We ran VASP (PBEsol with hybrid band edges) on WSe2 with 10% WS2, doped with 10^19.42 cm⁻³ Nb, grown at 800 °C with anion share 0 and found that its log₁₀ of the hole density in cm⁻³ is 18.53, its log10 of the solubility limit in cm⁻³ is 20.28 and its dopant chemical potential relative to saturation is -0.440 eV.
When the (001) surface plane of CePa4 (P4/nmm, no. 129) is calculated with DFT-r2SCAN, the electron work function is 2.9 eV.
We ran r2SCAN+rVV10 on CsPaO3 (R-3, no. 148) and found that its mass per unit volume is 6.40 g/cm³ and its cohesive energy is 6.53 eV atom⁻¹.
We ran DFT-PBE on the Si–Si dimer with NC– on the left atom and –CH3 on the right under −2% applied strain and found that its strain plus steric repulsion energy is 0.08 eV per dimer and its ionisation potential is 6.11 eV.
When Na3ScBr6 (P21/c, no. 14) is calculated with r2SCAN+rVV10, the E_f is -1.8 eV atom⁻¹.
We ran DFT-PBE on the (11-21) surface plane of AlB2-type yttrium diboride (P6/mmm, no. 191) and found that its surface energy σ is 1.9 J/m^2.
When CH3SH adsorbed on a Ge–Ge dimer of the Ge(100) surface under +1% strain is calculated with CCSD(T) embedded in MP2, the binding energy for molecular adsorption is 0.799 eV, the activation barrier for H transfer is 0.209 eV, the binding energy of the dissociated molecule is 2.30 eV and the dissociation exothermicity is 1.50 eV.
When the (100) surface plane of MgIrGa (Pnma, no. 62) is calculated with RPBE, the ΔE_C (RPBE) is 2.58 eV, the ΔE_O (RPBE) is 0.37 eV and the DFT-RPBE ΔΔE_ads(C − O) is 2.21 eV.
We ran r2SCAN+rVV10 on the (001) surface plane of Sc2Pt2Hg (Pmmn, no. 59) and found that its electron work function is 4.1 eV.
When Mo3N2S6 (Amm2, no. 38) is calculated with DFT-r2SCAN, the r2SCAN electronic dielectric constant is 7.35.
We ran vdW-DF-cx on HfSnO3 (R-3, no. 148) and found that its E_exf is 13.4 meV/Å².
In the lab, SiO2 (P42/mnm) shows an optical gap of 8.75 eV (single crystal, 290 K, optical absorption threshold). We ran evGW0 from r2SCAN on alpha-quartz silica and found that its minimum direct band gap (evGW0) is 10.46 eV.
We ran DFT-r2SCAN on LaIn3 (Pm-3m, no. 221) and found that its mass per unit volume is 7.41 g/cm³, its cohesive energy is 3.37 eV atom⁻¹ and its DOS at the Fermi level is 0.58 per eV per atom.
When Th3CN2 (P-3m1, no. 164) is calculated with DFT-r2SCAN, the E_f is -1.3 eV atom⁻¹.
We ran DFT-r2SCAN on La2Ru2Ge (Immm, no. 71) and found that its E_f is -0.4 eV atom⁻¹.
When Tb2ThAl6 (I41/amd, no. 141) is calculated with DFT-r2SCAN, the atomic volume is 21 Å^3/atom.
We ran PBE with harmonic transition-state theory and trapping on hydrogen in rhodium with 2 ppm added palladium under an applied +0.2 GPa at 150 °C (remark: positive pressure is hydrostatic tension) and found that its log₁₀ of the effective diffusivity D_eff in m²/s is -12.07 and its common logarithm of the permeability in mol/(m s √Pa) is -15.00.
We ran an optimally tuned hybrid (PBE-based, with a spin-orbit correction) on bismuth phosphate (BiPO4) (I41/a, no. 88) and found that its calculated difference between the minimum direct gap and the fundamental gap with the optimally tuned hybrid functional is 0.02 eV.
When GaSb grown at 525 °C with anion share 0.2, incorporating 10% AlSb and 10^18.5 cadmium atoms per cm³ is calculated with VASP (PBEsol), the log₁₀ of the hole density in cm⁻³ is 19.13, the log₁₀(compensating charge density/cm⁻³) is 13.64 and the dopant chemical potential relative to saturation is -0.354 eV.
We ran r2SCAN+rVV10 on Si(BO3)Cl (Cc, no. 9) and found that its magnetization M is 0.0 μB per atom.
When the (0001) surface plane of Ti2Be2C3 (R-3m, no. 166) is calculated with PET-MAD, on a structure that it relaxed and DFT didn't, the ΔE_ads of Cl* (MLFF energy, MLFF-optimised geometry) is -0.82 eV, the OH adsorption energy from relaxation with a machine-learned potential is -0.26 eV and the difference in adsorption energies (Cl minus OH) from geometry optimisation with a machine-learned force field is -0.57 eV.
When threefold-coordinated oxygen vacancy adjacent to Y in HfO2 at Δμ(O) = −1.5 eV is calculated with VASP (PBEsol, Makov-Payne) (remark: Fermi level 2 eV below the conduction edge), the formation energy is 2.58 eV.
We ran r2SCAN+rVV10 on FeAsP3 (P21, no. 4) and found that its E_f is -0.2 eV atom⁻¹.
In experiments on PdAl (phase not stated), the formation enthalpy is -185 kJ/mol. When PdAl (P213, no. 198) is calculated with DFT-r2SCAN, the E_f is -0.9 eV atom⁻¹.
When the (011) surface plane of La2Ni2Zn (Immm, no. 71) is calculated with PET-MAD, the energy of the NH3 dissociation transition state, optimised and evaluated with a machine-learned interatomic potential is -0.35 eV, the MLIP molecular adsorption energy of NH3 (MLIP-relaxed structures) is -0.69 eV and the NH3 dissociation final-state energy EFS (adjacent fragments, ML potential energies and geometries) is -1.94 eV.
We ran VASP (RPBE) on Pt/Re/Ru(0001) at 0 °C and found that its energy of the most favorable exchange with the second layer is 1.10 eV, its atop M–CO stretch frequency is 439 1/cm, its temperature of desorption is 253 K and its adsorbed CO coverage is 0.25 ML.
We ran a fit to the RPA's screening (on r2SCAN's bands) on indium antimonate (InSbO4) (Cmmm, no. 65) and found that its screening wavenumber is 1.43 Å⁻¹.
We ran r2SCAN+rVV10 on Li2TiF6 (P-31m) and found that its conduction-band effective mass is 22.89 m_0.
When Mg2Zn5Ge4TeO18 (P3, no. 143) is calculated with DFT-PBEsol, the hydrogenic donor binding energy is 21.66 meV, the effective Bohr radius of a hydrogenic donor is 23.5 angstrom and the static dielectric constant for point-charge screening is 14.1.
In experiments on Al2CO (wurtzite, P63mc), the density is 3.09 g/cm³ (X-ray density). When aluminum monoxycarbide (Al2CO) (Pna21, no. 33) is calculated with DFT-r2SCAN, the mass per unit volume is 3.06 g/cm³, the formation energy with respect to competing phases is 81 meV atom⁻¹ and the cohesive energy is 5.84 eV atom⁻¹.
We ran DFT-PBEsol on MgAs2O6 (C2/c, no. 15) and found that its magnetization M is 0.0 μB per atom.
When Rb2AlBO4 (F-43m, no. 216) is calculated with DFT-r2SCAN, the E_f is -2.5 eV atom⁻¹.